Calculated properties

PBEsol+DMFT predicts that Fe3GaTl2 [P4/mmm] has a calculated band gap of 0.0 eV.
PBEsol predicts that Fe7Co2 [P-3m1, no. 164] has an energy of formation of 0.0 eV/atom.
r2SCAN predicts that Cr5Fe3 [Cmmm, no. 65] (remark: doubtful) has a longitudinal speed of sound in a polycrystal of 5.754 km/s, a transverse speed of sound in a polycrystal of 3.661 km/s and an elastic Debye temperature of 519.0 K.
rev-vdW-DF2 predicts that Xe [P6_3/mmc, no. 194] has a volume of 60 Å³/atom.
r2SCAN gives SiGe2 [C222_1, no. 20] a lattice constant a of 8.273 Å, a lattice constant b of 8.304 Å, a lattice constant c of 6.959 Å, a density of 4.817 g/cm³ and a mean distance to the nearest neighbour of 2.428 Å.
r2SCAN predicts that Zr4Co7Ge6 [Im-3m] has a volume of 14 Å³/atom.
r2SCAN predicts that HfCoSi [Pnma, no. 62] (+3.6% [001]/[100] shear strain) has a mean distance to the nearest neighbour of 2.435 Å, a shortest distance from Co to its first shell of neighbours of 2.311 Å and a longest distance from Co to its first shell of neighbours of 2.474 Å.
r2SCAN predicts that Cs2RbVOF5 [I4mm, no. 107] has a density of 4.401 g/cm³, a mean distance to the nearest neighbour of 2.216 Å, a lattice constant a of 6.514 Å, a lattice constant c of 9.128 Å and a mean distance from the V site to its first shell of neighbours of 1.654 Å.
r2SCAN+D3(BJ) predicts that HfS2 [P-3m1, no. 164] (lattice fixed to that of HfSe2) (remark: without LO-TO splitting) has a top optical phonon of 312 cm-1. When unstrained HfS2 (1T, P-3m1) is measured, the highest zone-centre phonon is 340.2 cm⁻¹ (300 K, Raman scattering).
HSE06 predicts that Ta2CrZn [P4/mmm, no. 123] has a bulk modulus of 196 GPa.
PBEsol gives B20-type MnGe (uniaxial strain ∥ [001]: -3%) a density of states within about 0.2 eV of the Fermi level of 0.761 states/eV per atom, a spin polarisation near the Fermi level of 11.11 %, a largest spin moment on one atom of 1.885 μB, an energy relative to the unstrained cell of 9.635 meV/atom and a uniaxial stress, positive in tension of -7.971 GPa. Experimentally, unstrained MnGe (B20 cubic, P213) has an ordered moment of 1.83 μB (for Mn, 10 K, neutron powder diffraction).
PBEsol gives Mg5PrY2 [I4/mmm, no. 139] (at p = 4.5 GPa) a lattice constant a of 5.090 Å, a lattice constant c of 14.46 Å, a density of 3.903 g/cm³, a mean distance to the nearest neighbour of 3.077 Å, a shortest distance from Pr to its first shell of neighbours of 3.088 Å and a longest distance from Pr to its first shell of neighbours of 3.088 Å.
LDA predicts that Zr6C2N [P-31m, no. 162] has a density of states within about 0.2 eV of the Fermi level of 0.915 states/eV per atom.
rVV10 gives CsCl-type NpAs an energy of formation of -0.7 eV/atom.
r2SCAN predicts that BaSr3Zr4O12 [P-42m, no. 111] has an energy of formation of -3.6 eV/atom.
r2SCAN predicts that Nb6FeBi2 [P-62m, no. 189] ((11-20)-plane biaxial strain: -4.5%, cell clamped out of plane) has a density of states within about 0.2 eV of the Fermi level of 0.626 states/eV per atom, an energy relative to the unstrained cell of 92.52 meV/atom and a mean in-plane stress, positive in tension of -19.63 GPa.